crystal; symmetry; case; method; remark; result; measured
YScN₂ (yttrium scandium nitride); No. 5; under biaxial strain of -2% in the (010) plane; r2SCAN; -; "energy relative to the unstrained cell 14.68 meV/atom; mean in-plane stress, positive in tension -8.970 GPa"; -
Co₅Si (cobalt silicide); No. 164; -; MACE-MPA-0 (machine-learned potential); -; "elastic constant C44 55.10 GPa; Poisson's ratio (Hill average) 0.389; longitudinal speed of sound in a polycrystal 5.998 km/s; transverse speed of sound in a polycrystal 2.558 km/s; elastic Debye temperature 388.6 K"; -
alpha-MnSO₄; -; sheared by +3% between the [010] and [100] axes; LDA+U; -; net moment 0.8 μB per atom; -
Mg₄Ge₃Se₅Te₂; No. 160; -; SevenNet-l3i5 (machine-learned potential); without LO-TO splitting; top optical phonon 251 cm⁻¹; -
NaNbO₃ (sodium niobium oxide); No. 221; -; v2-sregTM; -; calculated smallest direct gap 2.621 eV; NaNbO3 (Pbcm): smallest direct gap 4.45 eV (295 K, spectroscopic ellipsometry)
intermetallic Ru₃RhCo₆; No. 156; -; r2SCAN; -; "density of states within about 0.2 eV of the Fermi level 0.918 states/eV per atom; spin polarisation near the Fermi level -23.16 %; largest spin moment on one atom 1.938 μB"; -
TiZr2C2; Immm; +1% biaxial strain in the (001) plane; PBEsol; -; volume 14 Å³ per atom; -
intermetallic LaPd₄Al₂; No. 139; -; MACE-MPA-0 (machine-learned potential); -; volume 18 Å³ per atom; -
RuCrAs₂ (ruthenium chromium arsenide); No. 26; -; SevenNet-0 (machine-learned potential); -; volume 15 Å³ per atom; -
La₃TiO₄Cl₅; No. 62; under biaxial strain of -1% in the (100) plane; HSE06; -; volume 19 Å³ per atom; -
Co₂ZrSi₂ (cobalt zirconium silicide); No. 139; -3% strain applied along the [100] axis; PBEsol; -; volume 13 Å³ per atom; -
intermetallic LaCoSn; No. 129; -; PBEsol; without LO-TO splitting; top optical phonon 197 cm⁻¹; -
C₁₈H₁₀Cl₂O₂S₂; No. 2; 2 GPa; r2SCAN+D4; -; volume 10 Å³ per atom; C18H10Cl2O2S2 (P-1) at ambient pressure: volume 11.20 Å³/atom (130 K, diffraction)
Sc3Fe2Cu; P4/mmm; -; PBEsol; doubtful; lattice constant c 9.450 Å; -
TaWSi₂ (tantalum tungsten silicide); No. 166; -; rVV10; -; "density of states within about 0.2 eV of the Fermi level 0.735 states/eV per atom; mean Fermi velocity 4.600 10⁵ m/s"; -
SrAg₂GeS₄; No. 31; under biaxial strain of -1.5% in the (100) plane; HSE06; -; "longest distance from S to its first shell of neighbours 2.545 Å; strain normal to the (100) plane 1.463 %"; -